crystal	symmetry	functional	volume [Å³ per atom]	expt.
B2Cu2S3	P31m	GGA-PBE	14.5	-
In2NaSb	P212121	r²SCAN	30.2	-
lithium tetrafluoroaluminate (LiAlF4)	I-4m2	r²SCAN	11.0	-
Ni2PtO6	P-31m	r²SCAN+rVV10	10.3	-
F4H3LuO	Cc	GGA-PBE	10.4	-
nickel sesquioxide (Ni2O3)	R-3c	r²SCAN+U	9.6	-
CaMn2O6Ti	R3	GGA-PBE	11.1	-
AsIrLaO	P4/nmm	r²SCAN	18.2	-
Fe6Li4O11	C2/m	r²SCAN	9.3	-
CaNSr	R3m	r²SCAN+rVV10	26.3	-
Cl6NiTc	Fm-3m	r²SCAN+rVV10	26.5	-
Hg3K2Te4	Ibam	r²SCAN+rVV10	35.2	-
LiO4V2	P41	r²SCAN+U	10.1	LiO4V2 (Fd-3m): volume 10.00 Å³/atom (295 K, diffraction)
Ti2Ru4GeSi	P4/mmm	r²SCAN	13.5	-
ordered Sr0.5Ca0.5HfO3	R3	PBE0	14.1	-
ClH3Sr2	P-3m1	r²SCANh	16.9	-
I4S4Se5V4	P4/nmm	r²SCAN+D4	29.6	-
AgBr2Cs	Cmcm	r²SCAN+rVV10	33.0	volume 33.86 Å³/atom (diffraction)
magnesium metaphosphate (MgP2O6)	C2	r²SCAN	13.4	-
Bi3GaO6	R3	r²SCAN+rVV10	14.3	-
Ni2FeO2(BO3)	Pbam	r²SCAN	9.3	volume 9.38 Å³/atom (diffraction)
magnesium carbonate (MgCO3)	Pnma	r²SCAN	9.6	MgCO3 (R-3c): volume 9.31 Å³/atom (297 K, diffraction)
holmium(III) oxide (Ho2O3)	C2/m	GGA-PBEsol	13.2	Ho2O3 (Ia-3): volume 14.80 Å³/atom (diffraction)
InNdSb2	Cmcm	r²SCAN+rVV10	30.3	-
CuO3Y	R3m	r²SCAN	12.2	-
copper(II) chloride (CuCl2)	C2/c	r²SCAN+rVV10	21.0	CuCl2 (C2/m): volume 21.92 Å³/atom (diffraction)
Y2Mn3Fe	R-3m	r²SCAN	19.4	-
calcium nitride fluoride (Ca2NF)	Fd-3m	r²SCAN	15.3	-
potassium hydroxide (KOH)	P4/nmm	r²SCAN	13.5	KOH (P21/c): volume 14.04 Å³/atom (diffraction)
Pd9In	C2	GGA-PBE	15.8	-
O4RuSr	I41/a	r²SCAN	14.6	-
ClI3Pt	P-1	r²SCAN+rVV10	33.0	-